RbMnSe2 (No. 119) by PBE => volume 28.8 Å^3/atom
BeB4C2N2 (No. 1) by r2SCAN => volume 8.3 Å^3/atom
Mg2In2S5 (No. 164) by r2SCAN+rVV10 => volume 22.2 Å^3/atom
Au2Sc3F15 (No. 65) by r2SCAN+rVV10 => volume 15.4 Å^3/atom
YAsTe (No. 62) by PBE => volume 25.5 Å^3/atom
CsNaPtAs2 (Cmcm) by r2SCAN+rVV10 => volume 26.6 Å^3/atom
Sr2CoMnO5 (Pmc21) by r2SCAN => volume 13.1 Å^3/atom
double perovskite Sr2InSbO6 by r2SCAN => volume 13.4 Å^3/atom
CuAlP2Se6 (No. 1) by r2SCAN+rVV10 => volume 23.2 Å^3/atom
Fe3Al2Si3 (No. 2) by r2SCAN => volume 12.0 Å^3/atom; vs lab value: volume 12.54 Å³/atom (293 K, diffraction)
Rb2MnF5 (No. 123) by HSE06 => volume 19.6 Å^3/atom
LiBaAcTe3 (Cmcm) by PBE => volume 37.1 Å^3/atom
ThIn (No. 62) by r2SCAN => volume 30.4 Å^3/atom; vs lab value: ThIn (Pbcm): volume 29.22 Å³/atom (diffraction)
SO3I2Cl (No. 2) by HSE06+D3 => volume 23.0 Å^3/atom
CaSe2 (No. 58) by PBE => volume 29.7 Å^3/atom
La2RhSiP (No. 129) by r2SCAN => volume 24.3 Å^3/atom
Pb2TiO3(CO3) (No. 148) by r2SCAN => volume 15.3 Å^3/atom
KCrMoF7 (No. 11) by PBE => volume 20.6 Å^3/atom
MgCdPN3 (No. 9) by HSEsol => volume 11.5 Å^3/atom
KVSe2 (No. 166) by r2SCAN => volume 23.9 Å^3/atom
Ba8Mn2As2O7 (R-3m) by r2SCAN => volume 22.1 Å^3/atom
Cu2Cd Laves phase (No. 194) by r2SCAN => volume 14.3 Å^3/atom
Ac2CuIn (No. 123) by r2SCAN => volume 30.9 Å^3/atom
Sr2RuSi (P4/nmm) by r2SCAN => volume 32.6 Å^3/atom
distrontium silicide (Sr2Si) (No. 129) by PBE => volume 35.0 Å^3/atom; vs lab value: Sr2Si (Pnma): volume 33.35 Å³/atom (diffraction)
Rb2PdI5 (P4/mmm) by r2SCAN+rVV10 => volume 42.1 Å^3/atom
Li2ScInBr6 (No. 36) by r2SCAN+rVV10 => volume 26.9 Å^3/atom
NaLiGeS3 (No. 144) by r2SCAN+rVV10 => volume 22.4 Å^3/atom
Ba2CoO3 (No. 129) by r2SCAN => volume 17.1 Å^3/atom
perovskite sodium nickel trifluoride by r2SCAN+rVV10 => volume 11.0 Å^3/atom; vs lab value: volume 11.42 Å³/atom (293 K, diffraction)
YHfN2 (No. 227) by r2SCAN => volume 12.9 Å^3/atom
CsAs4F13 (No. 82) by PBE => volume 19.0 Å^3/atom; vs lab value: volume 17.10 Å³/atom (200 K, diffraction)